Calculated properties

According to DFT (LDA), YLu2F3Br6 (C2/m) (uniaxial strain ∥ [001]: +1%) has a calculated direct gap E_g,dir of 3.599 eV.

At the r2SCAN+D3(BJ) level, Zn6Te5S (Cm) shows an average volume per atom of 26.8 Å^3/atom.

At the DFT (r2SCAN) level, ordered Mg0.5Hg0.5S0.5Se0.25Te0.25 (Cm) shows a Hg–neighbour distance averaged over the 4 closest atoms of 2.659 Å and a Mg–neighbour distance averaged over the 4 closest atoms of 2.583 Å.

At the hybrid DFT (HSE06) level, VIrCo (P6_3/mmc) ((0001)-plane biaxial strain: -1.5%) (remark: without LO-TO splitting) shows a top zone-centre optical mode of 313 cm⁻¹.

At the PET-MAD-S 1.6 (machine-learned potential) level, Cu2CdGeSe2Te2 (Fmm2) shows an average volume per atom of 25.9 Å^3/atom.

At the TASK level, silyl bromide (Cmc2_1) (under 3 GPa) shows a calculated band gap E_g of 6.13 eV.

According to DFT (r2SCAN), ordered Mg0.25Hg0.75Se (Pm-3m) has a calculated band gap E_g of 0.00 eV.

According to PET-MAD-S 1.6 (machine-learned potential), Ti3C2 (C2/m) has an average volume per atom of 12.2 Å^3/atom.

According to PBEsol+SOC, V3S2Se4 (P-3m1) has a net magnetization of 0.24 μ_B/atom.

According to RPA@r2SCAN, NiSiP (F-43m) has a ΔE_f of -0.04 eV/atom.

Experimentally, Ni3Sn (Pm-3m) has a volume of 13.03 Å³/atom (diffraction). At the DFT (LDA) level, L12 Ni3Sn (Pm-3m) shows an average volume per atom of 12.2 Å^3/atom.

According to optB86b-vdW, Sr2Co2GaGe (P4mm) (on the lattice of Sr2Ir2GaGe) has a mean density of states in a window of roughly ±0.2 eV centred on E_F of 0.790 states/eV per atom, a spin polarisation in the vicinity of the Fermi level of 26.78 % and a largest local magnetic moment (spin contribution) of 0.374 Bohr magnetons.

According to rVV10, hafnium(IV) telluride (P6_3mc) (under 6 GPa) (remark: without LO-TO splitting) has a top zone-centre optical mode of 196 cm⁻¹.

According to PBEsol on HSE06 bands with spin–orbit coupling, LiHfIrPb (F-43m) has an electron mobility averaged over all directions at room temperature of 185.6 cm2/V·s.

Experimentally, PbCl2 (orthorhombic, Pnma) at ambient pressure has a shear modulus of 10.24 GPa (298 K, Hill average of single-crystal constants, Brillouin scattering elastic constants), a Poisson's ratio of 0.342 (298 K, Hill average of single-crystal constants, Brillouin scattering elastic constants), a longitudinal speed of sound of 2.698 km/s (single crystal, 298 K, isotropic Hill average from single-crystal elastic constants, Brillouin scattering), a transverse speed of sound of 1.323 km/s (298 K, isotropic Hill average from single-crystal constants, Brillouin scattering elastic constants) and a Debye temperature of 148.7 K (298 K, from elastic constants, from Hill average velocities, Brillouin scattering elastic constants). According to PET-OMAD-S (machine-learned potential), cotunnite (PbCl2) (Pnma) (at 4 GPa) has a Voigt–Reuss–Hill shear modulus of 14.90 GPa, a Hill-averaged Young's modulus of 40.97 GPa, a Poisson's ratio (Hill) of 0.374, a polycrystalline longitudinal sound velocity of 3.338 km/s, a transverse acoustic velocity v_T in polycrystalline form of 1.496 km/s and a θ_D from the mean sound velocity of 176.4 K.

According to PET-OMAD-S (machine-learned potential), TiNbRu2 (P4/mmm) has a Voigt–Reuss–Hill shear modulus of 69.09 GPa, a Hill-averaged Young's modulus of 188.0 GPa, a C11 of 324.9 GPa, a C12 of 160.1 GPa, a C13 of 187.8 GPa and a C33 of 305.2 GPa.

At the optB86b-vdW level, molybdenum monoarsenide (P-6m2) (uniaxial strain ∥ [0001]: -2%) shows an in-plane ρ_0 × λ (⊥ c) of 13.67 10⁻¹⁶ Ω m², a c-axis resistivity–mean free path product of 10.18 10⁻¹⁶ Ω m², an E_strained − E_unstrained of 5.944 meV/atom and an applied uniaxial stress (σ > 0 for tension) of -6.007 GPa.

In experiments on unstrained BaO2 (I4/mmm), a = 3.78 Å (diffraction). In experiments on unstrained BaO2 (tetragonal, I4/mmm), the density is 5.43 g/cm³. According to DFT (r2SCAN), tetragonal barium dioxide (uniaxial strain ∥ [001]: +0.75%) has an a of 3.805 Å, a density ρ of 5.620 g/cm³, an average nearest-neighbour interatomic distance of 1.893 Å, a distance from barium to the furthest atom in its first coordination sphere of 2.791 Å and a mean transverse strain ε_trans of -0.130 %.

According to DFT (r2SCAN), YScZn2Ga2 (P-3m1) has an average volume per atom of 18.7 Å^3/atom.

At the DFT-PBEsol level, AuInAt4 (I-4) (using the AgInAt4 cell parameters) (remark: without LO-TO splitting) shows a top zone-centre optical mode of 148 cm⁻¹.

According to rVV10, Hf3PtS3Se5 (P3m1) has a calculated direct gap E_g,dir of 0.966 eV.

At the DFT (r2SCAN) level, Ge3Si2C (P3m1) (+2.4% (11-20) biaxial strain, out-of-plane dimension fixed) shows an average nearest-neighbour interatomic distance of 2.186 Å, a shortest bond length from Ge to its first coordination sphere of 2.243 Å and a distance from germanium to the furthest atom in its first coordination sphere of 2.492 Å.

According to r2SCAN+D3(BJ), CdI2-type tin(IV) selenide (+1.5% shear deformation between [11-20] and [1-100]) has an E_strained − E_unstrained of 0.754 meV/atom and a τ_shear of 0.612 GPa.

According to MACE-MPA-0 (machine-learned potential), trigonal barium silicide (P-3m1) ((11-20)-plane biaxial strain: -0.75%) has an E_strained − E_unstrained of 0.783 meV/atom and a mean biaxial stress (tension positive) of -0.658 GPa.